First-principles data

At the HSE06@PBE level, the (110) face of ordered Sr₀.₅Ca₀.₅Te [P4/mmm, #123] (slab thickness = 19.4 Å) shows a calculated smallest valence-to-conduction band gap at the same k-point of 2.594 eV. According to DFT (PBEsol), the (010) face of AlInGa₄P₄As₂ [Cm, #8] (slab thickness = 17.8 Å) has a calculated smallest valence-to-conduction band gap at the same k-point of 1.139 eV. According to HSE06@PBE, LuAgSe2 [P212121] has a calculated smallest valence-to-conduction band gap at the same k-point of 2.195 eV. At the DFT (PBEsol) level, the (112̄0) face of aluminium oxide [R3̄, #148] (slab thickness = 7.2 Å) shows a calculated smallest valence-to-conduction band gap at the same k-point of 3.568 eV. Experiment gives bulk Al2O3 (hR10, R-3c) a band gap of 8.7 eV (ceramic, >99% purity). At the HSE06@PBE level, a 2D sheet of SnGeSeTe [Pmc2₁, #26] (number of layers: 2) shows a calculated smallest valence-to-conduction band gap at the same k-point of 1.342 eV. According to PBEsol+D3(BJ), Li₄OI₂ [I4/mmm, #139] has a calculated smallest valence-to-conduction band gap at the same k-point of 4.527 eV. According to HSE06 hybrid DFT, ordered Hf₀.₂₅Zr₀.₇₅O₂ [Immm, #71] has a calculated smallest valence-to-conduction band gap at the same k-point of 5.239 eV. According to DFT (PBE), the (010) face of Pb₂SnS₃ [P2₁/m, #11] (slab thickness = 4.2 Å) has a calculated smallest valence-to-conduction band gap at the same k-point of 1.698 eV. At the HSE06@PBE level, NaMgF3 [Pnma] shows a calculated smallest valence-to-conduction band gap at the same k-point of 9.330 eV. According to DFT (PBEsol), the (110) surface of zinc-blende GaP [F-43m] (5.8 Å film) has a calculated smallest valence-to-conduction band gap at the same k-point of 0.811 eV. As measured, bulk GaP (F-43m) has a smallest direct gap of 2.9 eV (300 K). At the HSE06@PBE level, ordered Mg₀.₂₅Zn₀.₇₅S [P3m1, #156] shows a calculated smallest valence-to-conduction band gap at the same k-point of 3.558 eV. In the lab, Mg0.25Zn0.75S (alloy, P63mc) shows a band gap of 3.95 eV (film, 300 K, optical transmission). At the HSE06@PBE level, ordered W₀.₅Mo₀.₅O₃ [Pm, #6] shows a calculated smallest valence-to-conduction band gap at the same k-point of 3.902 eV. According to DFT (PBE), the (11-20) surface of Al2PAs [P3m1] (4.0 Å film) has a calculated smallest valence-to-conduction band gap at the same k-point of 2.252 eV. At the DFT (PBEsol) level, a (11-20) film of GaAl2Sb3 (about 9 Å thick ({110} on the underlying cubic axes), with P for the outermost Sb) shows a calculated smallest valence-to-conduction band gap at the same k-point of 0.601 eV. At the GLLB-SC level, a 2D sheet of ordered Hf₀.₅Zr₀.₅S₂ [C2/m, #12] (number of layers: 2) shows a calculated smallest valence-to-conduction band gap at the same k-point of 2.143 eV. At the PBE0@PBE level, the (001) face of rock-salt silver(I) chloride (slab thickness = 16.3 Å) shows a calculated smallest valence-to-conduction band gap at the same k-point of 4.628 eV. In experiments on bulk AgCl (Fm-3m), the smallest direct gap is 5.1 eV (roughly, at an unstated temperature, from the absorption edge). At the LAK level, the (112̄0) face of bismuth antimonide [R3m, #160] (slab thickness = 6.7 Å) shows a calculated smallest valence-to-conduction band gap at the same k-point of 0.604 eV. According to HSE06@PBE, the (110) surface of Li4NH [I41/a] (3.4 Å film) has a calculated smallest valence-to-conduction band gap at the same k-point of 2.275 eV. At the r²SCAN+rVV10 level, ordered In₀.₇₅Ga₀.₂₅Te [Pm, #6] shows a calculated smallest valence-to-conduction band gap at the same k-point of 0.571 eV. At the HSE06@PBE level, a 2D sheet of WMoS₂Se₂ [Pm, #6] (1 layer thick) shows a calculated smallest valence-to-conduction band gap at the same k-point of 2.101 eV. Experimentally, WMoS2Se2 (alloy, P63/mmc) has an optical gap of 1.74 eV (nanostructure, UV-Vis absorbance). At the HSE06@PBE level, Ga4AlAs5 [Cm] shows a calculated smallest valence-to-conduction band gap at the same k-point of 1.661 eV. Experimentally, Al0.2Ga0.8As (alloy, F-43m) has a band gap of 1.76 eV (film, low temperature, -400 mV bias, photocurrent onset). At the HSE06@PBE level, the (001) surface of wolframite InTaO4 [P2/c] (7.8 Å film) shows a calculated smallest valence-to-conduction band gap at the same k-point of 4.335 eV. According to PBEsol+D3(BJ), the (110) surface of LaSO [Cmce] (13.4 Å film) has a calculated smallest valence-to-conduction band gap at the same k-point of 1.771 eV. At the r²SCAN+D3(BJ)-ATM level, the (112̄0) face of ordered Cd₀.₅Zn₀.₅Se [P3m1, #156] (slab thickness = 6.2 Å) shows a calculated smallest valence-to-conduction band gap at the same k-point of 2.366 eV. Measurements on bulk Cd0.5Zn0.5Se (alloy, F-43m) find a band gap of 2.1 eV (experimental value quoted from Adachi's 2009 compilation).